When the lead terbium titanium iodide Pb8Tb18TiI18 [Cm] is calculated with r²SCAN+rVV10, the volume is 35.2 Å³/atom. We ran r2SCAN meta-GGA on the potassium neodymium vanadium oxide K3NdV2O8 [P21/m] and found that its volume is 15.8 Å³/atom. When intermetallic ScFe2Sn [I4/mmm] is calculated with r2SCAN meta-GGA, the volume is 16.1 Å³/atom. We ran r²SCAN+rVV10 on La2SnS5 [Pbam] and found that its volume is 22.5 Å³/atom. We ran r2SCAN meta-GGA on intermetallic ScTi2Ru3 [Cmmm] and found that its volume is 15.0 Å³/atom. When scheelite-type lutetium orthovanadate [I41/a] is calculated with r2SCAN meta-GGA, the volume is 11.3 Å³/atom. As measured, LuVO4 (I41/amd) has a volume of 12.80 Å³/atom (298 K, diffraction). When the platinum mercury tin hydride Pt4HgSn7H [R3m] (non-spin-polarized) is calculated with r2SCAN meta-GGA, the volume is 21.4 Å³/atom. When As4 Cl1 Cs3 O12 Ta2 [P-3] is calculated with r2SCAN meta-GGA, the volume is 20.8 Å³/atom.